Sb2Te2S (space group P2_1/m) was studied in r2SCAN+rVV10, where its V/N equals 31.8 Å³ per atom.
Sr2RhH5 (space group I4mm) was studied in DFT (PBE), where its V/N equals 13.9 Å³ per atom.
In the lab, MgCO3 (R-3c) shows a volume of 9.31 Å³/atom (297 K, diffraction). Within r2SCAN+rVV10, calcite-type magnesium carbonate is found to have a V/N of 9.2 Å³ per atom.
In experiments on Li2MgTl (Fm-3m), the volume is 19.68 Å³/atom (diffraction). Within r2SCAN meta-GGA, Li2MgTl (space group F-43m) is found to have a V/N of 19.6 Å³ per atom.
LiBaPdSi2 (space group P4/nmm) was studied in r2SCAN+rVV10, where its V/N equals 20.5 Å³ per atom.
When LuCuS2 (Pnma) is measured, the volume is 20.06 Å³/atom (diffraction). LuCuS2 (space group P3m1) was studied in r2SCAN meta-GGA, where its V/N equals 19.4 Å³ per atom.
Co5B2P (space group I4/mcm) was studied in DFT (PBEsol), where its V/N equals 8.8 Å³ per atom.
Np2Pt3Si4 (space group Cmcm) was studied in r2SCAN meta-GGA, where its V/N equals 18.1 Å³ per atom.